[DFT (PBEsol)] VWO5 (space group I4mm): atomic volume = 16.5 Å³/atom
[PBE+D3] Al2SeS (space group P-6m2): atomic volume = 23.8 Å³/atom
[SevenNet-l3i5 (machine-learned potential)] FeCoNi (space group I4mm): atomic volume = 10.9 Å³/atom
[DFT (PBE)] YAlN2 (space group P3m1): atomic volume = 14.4 Å³/atom
[DFT (PBE)] PrCo6GaSi5 (space group P6mm): atomic volume = 13.0 Å³/atom
[r²SCAN+D3(BJ)] NaSe2NbO7 (space group Cmcm): atomic volume = 13.6 Å³/atom
[DFT (PBEsol)] Pd (space group Fm-3m), at 5 GPa: atomic volume = 14.2 Å³/atom; vs lab value: Pd (Fm-3m) at ambient pressure: volume 14.75 Å³/atom (diffraction)
[DFT (PBEsol)] La4Ni3O10 (space group I4/mmm), -0.8% biaxial strain in the (001) plane: atomic volume = 11.5 Å³/atom; vs lab value: unstrained La4Ni3O10 (Cmce): volume 12.16 Å³/atom (diffraction)
[PET-OMAD-S (machine-learned potential)] ordered Hf0.5Ti0.5Si (space group Pmc2_1): atomic volume = 15.7 Å³/atom
[DFT (PBE)] ZrCoAl (space group Amm2): atomic volume = 15.5 Å³/atom
[DFT (PBEsol)] TaNbAsP (space group Imm2), biaxial ε∥ = -3.6%, (010) plane: atomic volume = 15.7 Å³/atom
[DFT-LDA] beta-TaNO, -0.75% strain applied along the [100] axis: atomic volume = 10.4 Å³/atom; vs lab value: unstrained TaNO (P21/c): volume 10.66 Å³/atom (diffraction)
[DFT-LDA] AlB2-type YB2 (space group P6/mmm), +1.5% strain applied along the [1-100] axis: atomic volume = 11.7 Å³/atom; vs lab value: unstrained YB2 (P6/mmm): volume 12.12 Å³/atom (diffraction)
[MACE-MPA-0 (machine-learned potential)] CsPbI3 (space group Pm-3m): atomic volume = 52.7 Å³/atom; vs lab value: CsPbI3 (Pnma): volume 44.51 Å³/atom (295 K, diffraction)
[DFT (PBEsol)] Pd2GeAl (space group C222): atomic volume = 15.1 Å³/atom
[DFT (PBEsol)] LiBiSe2 (space group R-3m): atomic volume = 23.5 Å³/atom
[PBEsol+D3] monoclinic KO3Cl (space group P21/m): atomic volume = 15.9 Å³/atom; vs lab value: volume 17.05 Å³/atom (diffraction)
[DFT (PBEsol)] In3As2Sb (space group P3m1): atomic volume = 30.3 Å³/atom
[DFT (PBEsol)] PtNi3SiGe3 (space group Pm), -2.4% uniaxial strain along [001]: atomic volume = 13.5 Å³/atom
[vdW-DF-cx] NaBiSe2 (space group R-3m): atomic volume = 27.2 Å³/atom
[SevenNet-l3i5 (machine-learned potential)] Pb2SbNbO6 (space group Pmm2): atomic volume = 17.1 Å³/atom
[DFT (PBE)] Ca2TiSnO6 (space group P4/mmm): atomic volume = 12.6 Å³/atom
[DFT (PBE)] InNaO (space group P4/mmm): atomic volume = 17.6 Å³/atom
[PET-OMAD-S (machine-learned potential)] ordered Sc0.5Al0.5N (space group P3m1), biaxial ε∥ = -1.5%, (0001) plane: atomic volume = 12.1 Å³/atom